Calculated properties

Within DFT-PBE, CsCl-type TiPd is found to have a magnetic moment of 0.0 μB per atom.
Within DFT (LDA), ReTcB4 (space group Pmmn, #59) (compare: mixture) is found to have a V_LDA of 8.77 Å^3/atom and a LDA formation energy of -0.472 eV per atom.
Within r²SCAN+rVV10, Zr4Se9S3 (space group Pm) is found to have a formation enthalpy of -1.3 eV per atom.
Within r²SCAN+U, VReBr2Cl4 (space group C2/m) is found to have a max. atomic moment of 2.27 μB, a saturation magnetization of 0.00 T and an energy by which FM order is favored over the best competing order of -165 meV per magnetic atom.
Within r²SCAN+D4, NHS2O4F2 (space group P21, #4) is found to have a density of 2.33 g/cm3 and an energy relative to competing phases of 75 meV atom⁻¹.
PbMnFe4O8 (space group P31m) was studied in r²SCAN+U, where its formation enthalpy equals -1.6 eV per atom.
Within DFT-r2SCAN, Sc2BC2 (space group I4/mmm) is found to have a contribution of carbon p states to the DOS at the Fermi energy of 0.053 per eV per atom of any kind.
Within r²SCAN+U, Ba2CoReO6 (space group Fm-3m) is found to have a density of 7.71 g/cm3 and an energy relative to competing phases of 12 meV atom⁻¹.
Within DFT-r2SCAN, BaAl2Si2 (space group I4/mmm, #139) is found to have a magnetic moment of 0.0 μB per atom.
orthorhombic CrB was studied in DFT-r2SCAN, where its density equals 6.31 g/cm3, its energy relative to competing phases equals 8 meV atom⁻¹, its cohesion energy equals 5.25 eV per atom and its Fermi-level density of states equals 0.63 per eV per atom. When it is measured, the density is 6.1 g/cm³ (orthorhombic, 298 K).
Li2CoRhO4 (space group Imma, #74) was studied in r²SCAN+U, where its mean atomic volume equals 9 Å^3/atom.
Sm4YbNi2B6 (space group R-3m, #166) was studied in DFT-r2SCAN, where its bulk elastic modulus equals 87 GPa.
Within DFT-r2SCAN, alpha-Sr3(PO4)2 is found to have a formation enthalpy of -3.2 eV per atom. Experimentally, Sr3(PO4)2 (R-3m) has a formation enthalpy of -980 kcal/mol (298 K).
infinite-layer SrCuO2 (space group P4/mmm) was studied in DFT-HSE06, where its calculated bandgap energy equals 2.1 eV. In the lab, SrCuO2 (Cmcm) shows a band gap of 1.42 eV (single crystal, 300 K, polarized absorption).
Bi2Ta3Te5 (space group I-43m) was studied in DFT-HSE06, where its calculated bandgap energy equals 0.7 eV.
Within r²SCAN+rVV10, MgBe2N2 (space group I4/mmm, #139) is found to have a magnetic moment of 0.0 μB per atom.